r²SCAN predicts that YTa2Os3 (space group No. 123) has an atomic volume of 17.5 A^3/atom.
r²SCAN predicts that Ca2C (space group No. 123) has an atomic volume of 28.4 A^3/atom.
r²SCAN gives Ta6AgAu (space group Pm-3) an atomic volume of 17.7 A^3/atom.
r²SCAN gives KSrBAs2O8 (space group Cc) an atomic volume of 15.0 A^3/atom.
r²SCAN predicts that Nb2CuSi2 (space group No. 127) has an atomic volume of 14.7 A^3/atom.
r²SCAN predicts that Sc5N4 (space group C2/m) has an atomic volume of 12.8 A^3/atom.
r²SCAN+rVV10 gives Fe7Co (space group No. 229) an atomic volume of 11.5 A^3/atom.
r²SCAN predicts that Zr4C3 (space group C2/m) has an atomic volume of 14.9 A^3/atom.
vdW-DF-cx gives SiTeS (space group P21/c) an atomic volume of 28.2 A^3/atom.
vdW-DF-cx predicts that SbTeSe4 (space group P2/m) has an atomic volume of 26.2 A^3/atom.
r²SCAN gives Ti3NbC4 (space group No. 65) an atomic volume of 10.4 A^3/atom.
r²SCAN gives Na2ZnSi2O6 (space group No. 15) an atomic volume of 13.1 A^3/atom. Experiment gives it a volume of 12.91 Å³/atom (293 K, diffraction).